DFT (PBEsol) gives a Ru-for-Nb substitution in Ba1 Nb2 O6 (Pbam) (on 1 of 8 sublattice sites) (remark: doubtful) a computed largest eigenvalue gap in the neighborhood of the Fermi level of 0.858 eV. In the lab, undoped Ba1 Nb2 O6 (C2221) shows a band gap of 3.84 eV (powder, diffuse reflectance).
MS0 predicts that Ta substituting for Ga in zinc-blende GaSb (F-43m) (12.5% Ta) has a total spin moment ms of the cell of 1.906 μ_B and a highest spin magnetic moment among all atomic sites of 1.079 μ_B.
r²SCAN+D4 gives Bi3 Se2 Te2(001) surface (C2/m) (slab thickness = 14.8 Å) a D(E) averaged from about 0.2 eV below to about 0.2 eV above EF of 0.365 states/eV per atom.
DFT-LDA predicts that Ir4 Ni1 Ru4 (I4/mmm) has a D(E) averaged from about 0.2 eV below to about 0.2 eV above EF of 0.884 states/eV per atom.
DFT (r2SCAN) gives a neutral Hf-on-Ti antisite in ordered Hf0.5Ti0.5FeIrGa (P-4m2) (32-atom supercell) a D(E) averaged from about 0.4 eV below to about 0.4 eV above EF of 0.220 states/eV per atom.
DFT (r2SCAN) predicts that a Zr-for-Hf substitution in Ge2 Hf1 (C2/c) (on 1 of 10 sublattice sites) has an energy of substitution of -0.5 eV.
SevenNet-l3i5 (machine-learned potential) gives a neutral Fe vacancy in TiFeSi (Pnma) (24-atom cell, from the pure elements) a ΔEf of 1.5 eV.
DFT (r2SCAN) gives the (010) surface of LaScNiS3 (P21/m) (5.6 Å film) (remark: doubtful: the gap is so narrow that the bands may be crossed or inverted) a computed band gap of 0.1 eV.
r²SCAN+rVV10 predicts that Co1 Cu2 S8 Ti3 (R-3m) has a D(E) averaged from about 0.4 eV below to about 0.4 eV above EF of 0.350 states/eV per atom, a spin polarization near EF of 43.80 % and a highest spin magnetic moment among all atomic sites of 0.697 μ_B.
DFT (r2SCAN) gives Ag1 Pd8 Zn2 (C2/m) an atomic volume of 15 Å^3/atom.
LAK predicts that Ga1 In1 N1 Ni6 (F-43m) (remark: doubtful: it includes the strain energy of another functional's geometry) has a ΔHf of -0.1 eV/atom.
HSE12s predicts that Co8 Mo3 Sc1 (C2) (widely separated impurity pair) has a D(E) averaged from about 0.4 eV below to about 0.4 eV above EF of 0.422 states/eV per atom, a spin polarization near EF of 18.94 %, a total spin moment ms of the cell of 32.09 μ_B and a highest spin magnetic moment among all atomic sites of 2.432 μ_B.
r²SCAN+D3(BJ) gives Nb1 S1 Se1 (Cm) a D(E) averaged from about 0.4 eV below to about 0.4 eV above EF of 0.715 states/eV per atom.
DFT (PBEsol) gives substitutional Al (14-fold site) in Ti (P6/mmm) (on 1 of 36 sublattice sites) an energy of substitution of -0.9 eV.
r²SCAN+D3(BJ)-ATM predicts that an As-for-S substitution (site 2 of 6) in Ag1 Bi1 P2 S6 (P-1) (on 1 of 24 sublattice sites) has a total spin moment ms of the cell of 1 μ_B and a highest spin magnetic moment among all atomic sites of 0.299 μ_B.
DFT (r2SCAN) predicts that a neutral Mg vacancy (next to 4 Au, 6 Mg and 4 Zn) in Mg3Au2Zn (P4/mmm) (24-atom cell) has a D(E) averaged from about 0.4 eV below to about 0.4 eV above EF of 0.265 states/eV per atom.
rVV10 predicts that a neutral Nb-on-I antisite in I6 Nb1 V1 (P-31m) (24-atom cell, chemical potentials of the pure elements) has a ΔEf of 3.7 eV.
DFT (r2SCAN) predicts that a Pd-for-Pt substitution in O6 Pt2 Rh1 Zn1 (Cmmm) (on 1 of 6 sublattice sites) (remark: doubtful: the k-mesh, or the interpolation on it, may be too coarse) has a total spin moment ms of the cell of 1.366 μ_B and a highest spin magnetic moment among all atomic sites of 0.450 μ_B.
hybrid DFT (HSE06) gives Li1 Na1 Te2 Zn1 (P3m1) a single-crystal elastic constant C33 of 39.34 GPa, a single-crystal elastic constant C44 of 9.59 GPa, a Poisson's ratio (Hill) of 0.277, a longitudinal sound velocity vl (polycrystalline) of 3.197 km s⁻¹, a transverse acoustic velocity vT in polycrystalline form of 1.776 km s⁻¹ and an elastic-constant Debye temperature TD of 197.6 K.
DFT (r2SCAN) gives Bi substituting for Se in Ag2InGaSe2Te2 (C2) (1 in 8) an a-axis length of 8.919 Å, a cell length b of 11.99 Å, a lattice constant c of 6.247 Å, a mean dopant–neighbour distance over the 4 closest atoms of 2.834 Å and a volumetric strain based on volume per atom of 1.593 %.
hybrid DFT (HSE06) gives Ag2 B1 Ga1 S4(100) surface (I-4) (slab thickness = 5.5 Å) an electron affinity of 3.3 eV.
DFT (r2SCAN) predicts that a slab cut parallel to the (100) plane of Ag3 Au1 Ba3 (about 11 Å thick, orientation given in the ordered crystal's axes, with cadmium in place of the outermost silver) has a D(E) averaged from about 0.2 eV below to about 0.2 eV above EF of 0.663 states/eV per atom.
SevenNet-l3i5 (machine-learned potential) predicts that the (100) surface of UO3 (P212121) (5.2 Å film) has a γ_surf of 0.3 J/m2.
DFT (PBEsol) predicts that a Ge-for-Pt substitution in L1₁-ordered PtCu (on 1 of 16 sublattice sites) (remark: doubtful) has an energy of substitution of 0.2 eV.
DFT (PBEsol) predicts that Lu2Sc2InN5 (C2) (remark: doubtful) has a CBM effective mass of 0.30 m_e.
HSEsol gives a Cd-for-Pd substitution in Au7 Pd1 (Fm-3m) (on 1 of 4 sublattice sites) a D(E) averaged from about 0.4 eV below to about 0.4 eV above EF of 0.233 states/eV per atom.
SOGGA gives Ga substituting for Hg (site 3 of 4) in CdHg2Te3 (P3m1) (1 in 12) (remark: doubtful) an energy of substitution of 0.1 eV.
hybrid DFT (HSE06) predicts that Mg substituting for Ag (next to 6 Ag and 6 Pd) in Pd4Ag5 (I4/mmm) (1 in 15) (remark: doubtful) has a D(E) averaged from about 0.4 eV below to about 0.4 eV above EF of 0.224 states/eV per atom.
MVS gives Bi1 P1 Sr2 Zn1(110) surface (Cmc21) (slab thickness = 8.5 Å) an ionization energy of 2.7 eV.
rVV10 predicts that P substituting for S (site 4 of 6) in ZrSn4S6Se4 (P3m1) (1 in 18) (remark: doubtful: the cell isn't fully relaxed) has an energy of substitution of 1.9 eV.
N12 predicts that Br6 Li2 U1(110) surface (C2/m) (slab thickness = 11.3 Å) has an electron affinity of 4.9 eV.
MGGAC predicts that Cu2 Ir1 Ni1(110) surface (P4mm) (slab thickness = 5.5 Å) has a work function of 4.9 eV.